Simulation summary

With MACE-MPA-0 (machine-learned potential), we obtain for Nb3Co2Cu (P-3m1) a V/N of 14.5 A^3/atom.
Calculations on PdSe2Br2Cl4 (P-1) with HSE06+D3 yield a V/N of 30.1 A^3/atom.
Calculations on Mo2RhNi (I4/mmm) with r²SCAN yield a calculated energy band gap of 0.00 eV.
Calculations on D022 TaAl3 (under biaxial strain of -1% in the (001) plane) with HISS+SOC yield a density of states N(E) averaged over approximately EF ± 0.2 eV of 0.101 states/eV per atom, an elastic strain energy of 3.635 meV atom⁻¹ and a ⟨σ∥⟩ (tension positive) of -3.839 GPa.
Calculations on YAu5As (P4/mmm) with revTPSS yield a density of states N(E) averaged over approximately EF ± 0.2 eV of 0.427 states/eV per atom.
Calculations on ScSbCo2O6 (R3) with r²SCAN (remark: not the ground state) yield a V/N of 11.0 A^3/atom.
Calculations on CsRbHCl (R3m) (under biaxial strain of +0.8% in the (0001) plane) with WC yield a calculated energy band gap of 3.22 eV.
Calculations on In4AlAs5 (Imm2) with r²SCAN yield a lowest zone-center optical phonon frequency (negative if imaginary) of 47.46 1/cm, a directionally averaged lattice thermal conductivity κL at 300 K of 14.40 W/mK and a lattice thermal conductivity (κxx + κyy + κzz)/3 at 300 K with one isotope per element of 14.42 W/mK.
Calculations on CsYIn2Br5Cl (P1) with HSE06 yield a speed of sound (longitudinal, polycrystalline) of 1.938 km/s, a polycrystalline shear wave velocity of 0.687 km/s and an elastic-constant Debye temperature TD of 66.93 K.
Calculations on B33 NiTi (Cmcm) (under biaxial strain of -1.5% in the (001) plane) with MACE-MPA-0 (machine-learned potential) yield a V/N of 13.6 A^3/atom. Measurements on unstrained NiTi (P21/m) find a volume of 13.70 Å³/atom (diffraction).
Calculations on AgIn2 (Fm-3m) with HSE06 yield a ΔEf of -0.04 eV per atom.
Calculations on Ba2Rh2Si5Ge (Amm2) with MACE-MPA-0 (machine-learned potential) yield a polycrystalline shear wave velocity of 2.715 km/s and an elastic-constant Debye temperature TD of 331.6 K.
Calculations on CaCdSn (P63mc) (constrained to the SrCdSn lattice) with LDA yield a density of states N(E) averaged over approximately EF ± 0.2 eV of 0.138 states/eV per atom.
Calculations on KTl2InBr4 (P2/m) with GGA-PBEsol (remark: without LO-TO splitting) yield a top zone-centre optical mode of 118 1/cm.
Calculations on Pt2SiGe3 (P3m1) with MS0 yield a V/N of 21.0 A^3/atom.
Calculations on Hf6PtAl2 (P-62m) (under biaxial strain of -2% in the (11-20) plane) with r²SCAN yield a unit cell dimension a of 7.832 Å, a c of 3.271 Å, a density of 12.39 g/cm³, a mean NN distance of 2.805 Å, a d_min(Hf–first shell) of 2.680 Å and a longest Hf bond length in the first coordination shell of 3.284 Å. When unstrained Hf6PtAl2 (P-62m) is measured, a = 7.905, c = 3.344 Å (polycrystal, X-ray powder diffraction).
With r²SCAN, we obtain for V2C (R-3m) (constrained to the Mo2C lattice) a mean NN distance of 2.045 Å and a V-site bond length averaged over the 3 nearest neighbours of 2.045 Å.
Calculations on Sc3As2Se (Immm) with r2SCAN+SOC yield a V/N of 20.5 A^3/atom.
With PET-MAD-S 1.6 (machine-learned potential), we obtain for Cs2K2BeAs2 (R-3m) a ΔEf of -0.55 eV per atom.
Calculations on TaNb3Co4Ge4 (P-43m) with r²SCAN yield a density of 8.988 g/cm³, a mean NN distance of 2.454 Å, a unit cell dimension a of 5.669 Å, a mean nearest-neighbour (NN) distance of niobium for a coordination number of 4 of 2.455 Å and a mean nearest-neighbour (NN) distance of tantalum for a coordination number of 4 of 2.454 Å.
Calculations on Na2TlNbO4 (I-42m) with HSE06 yield a V/N of 17.0 A^3/atom.
With LDA, we obtain for HgCdC4N4S4 (I-4) (ε = +3% along [100], all other strain components zero) an elastic strain energy of 1.566 meV atom⁻¹ and a uniaxial stress (tension positive) of 0.866 GPa.
With optB88-vdW, we obtain for Mg2AuRh (P4/mmm) (remark: doubtful) a mean carrier speed at the Fermi energy of 5.852 10⁵ m/s.
With r²SCAN, we obtain for MoCo8 (I4/mmm) a lowest zone-center optical phonon frequency (negative if imaginary) of 154.2 1/cm.
Calculations on V2Cu3 (I4/mmm) with GGA-PBEsol yield a ΔEf of 0.09 eV per atom.
Calculations on Mg2Zn2SnGeO8 (C2/m) with MACE-MPA-0+D3(BJ) (machine-learned potential) yield a V/N of 11.1 A^3/atom.
Calculations on CuTa2Sb3 (P-4m2) with HSE06 yield a calculated energy band gap of 0.00 eV.
Calculations on w-BN (P63mc) (-1.2% uniaxial strain along [1-100]) with GFN1-xTB (tight binding) yield an elastic strain energy of 2.351 meV atom⁻¹ and a uniaxial stress (tension positive) of -10.69 GPa.
Calculations on KRbTl2O2 (Cm) with GGA-PBEsol yield a lowest zone-center optical phonon frequency (negative if imaginary) of 49.60 1/cm, an ε∞ (isotropic average) of 5.111 and a direction-averaged n(0) of 2.261.
Calculations on BaAl2ZrO6 (P-3m1) with GGA-PBEsol yield an elastic-constant Debye temperature TD of 465.1 K.
With GGA-PBEsol, we obtain for TaRhCo4 (F-43m) (remark: without LO-TO splitting) a top zone-centre optical mode of 387 1/cm.
Calculations on TaAsSe (Pbcm) with SevenNet-0 (machine-learned potential) yield a V/N of 19.1 A^3/atom.